OSc$_2$Zr (Cmmm, no. 65), helium interstitial by DFT-r2SCAN -> He–host binding energy for a single guest atom -1.93 eV, volume change on inserting one He atom 4.8 Å3, ΔM$_{tot}$ of the cell on adding one He atom 0.00 μ_B
Hf5ZrN3 (C2/m) by DFT-r2SCAN -> computed electronic band gap 0.00 eV
AsCaMg$_2$P (P2$_1$/m, no. 11), carriers: holes by HSE06 with spin-orbit coupling where it matters, at 300 K -> HSE06 density-of-states hole mass m$_{dh}$ 0.54 m_0
La2MgZrO6 (P21/c) by DFT-HSE06 -> formation energy from the elements -3.44 eV/atom
alpha-CrHgO$_4$ by r2SCAN+U -> volume 14.4 Å3/atom
AlSiTe (R-3m) by r2SCAN+D4 -> formation energy from the elements -0.30 eV/atom
ordered Sn$_{0.5}$Ge$_{0.5}$Te (R3m, no. 160) by DFT-HSE06 -> computed electronic band gap 0.58 eV
ordered Mg$_{0.25}$Cd$_{0.75}$Te (P$\bar{4}$3m, no. 215), (331) facet by r2SCAN+rVV10 -> γ$_{surf}$ 0.48 J/m^2
O$_6$Si$_2$Ti (C2/c, no. 15) by DFT-r2SCAN -> G 18 GPa, Young's modulus 41 GPa
CsCuO$_3$Sn (Cmcm, no. 63) by r2SCAN+rVV10 -> formation energy from the elements -1.41 eV/atom
Ag2In2SF6 (Fd-3m) by the study of doping limits (r2SCAN, against HSE06's band edges) -> E$_{pin}$(p-type) − E$_{VBM}$ -0.70 eV, E$_{CBM}$ − E$_{pin}$ for n-type doping -0.36 eV
Ca$_2$KNi$_2$P$_6$Ru$_4$ (I4/mmm, no. 139) by DFT-r2SCAN -> G 53 GPa, Young's modulus 131 GPa
Ag$_3$Cl$_6$Ti (P$\bar{3}$1c, no. 163) by DFT-r2SCAN -> computed electronic band gap 0.72 eV
MoO$_4$Zn (P2/c, no. 13) by r2SCAN+U+rVV10 -> volume 10.8 Å3/atom [experiment: MoO4Zn (P-1): volume = 14.27 Å³/atom (diffraction)]
C$_3$Ta$_2$Zr (Immm, no. 71) by r2SCAN+rVV10 -> mass per unit volume 11.66 g/cm3, energy relative to competing phases 10 meV atom⁻¹, cohesive energy 8.44 eV/atom, DOS(E$_F$) 0.27 per eV per atom
Ga$_4$Ge$_6$N$_{14}$Zn$_3$ (P3, no. 143) by DFT-r2SCAN -> mass per unit volume 5.84 g/cm3, energy relative to competing phases 31 meV atom⁻¹, cohesive energy 4.28 eV/atom
MoNi$_2$O$_6$ (P$\bar{3}$1m, no. 162) by r2SCAN+U -> largest local moment 1.64 μ_B, saturation magnetisation μ_0M_s 0.00 T, energy by which FM order is favored over the best competing order -15 meV per magnetic atom
Al$_2$As$_3$GaGeSi (R3m, no. 160) by DFT-r2SCAN -> formation energy from the elements -0.39 eV/atom
O$_6$Sn$_2$Ti (Pbcn, no. 60) by r2SCAN+rVV10 -> formation energy from the elements -2.41 eV/atom
Ge$_2$Ni$_3$ (Pnma, no. 62) by DFT-r2SCAN -> mass per unit volume 8.54 g/cm3, energy relative to competing phases -2 meV atom⁻¹, cohesive energy 4.61 eV/atom, DOS(E$_F$) 0.56 per eV per atom
Hf$_2$LaN$_3$ (P$\bar{3}$m1, no. 164) by DFT-PBEsol -> formation energy from the elements -1.79 eV/atom
ordered Sn$_{0.125}$Ge$_{0.875}$ (P$\bar{4}$3m, no. 215), (211) facet by DFT-r2SCAN -> γ$_{surf}$ 1.05 J/m^2
CuInSe$_2$ (P2/m, no. 10) by r2SCAN+rVV10 -> G 17 GPa, Young's modulus 45 GPa [experiment: CuInSe2 (I-42d): shear modulus = 21.81 GPa (polycrystal, 295 K, from pulse-echo speeds of sound); CuInSe2 (chalcopyrite, I-42d): Young's modulus = 68.8 GPa (ultrasound)]
N$_6$Ti$_3$W$_2$ (R$\bar{3}$m, no. 166) by DFT-r2SCAN -> bulk modulus K 121 GPa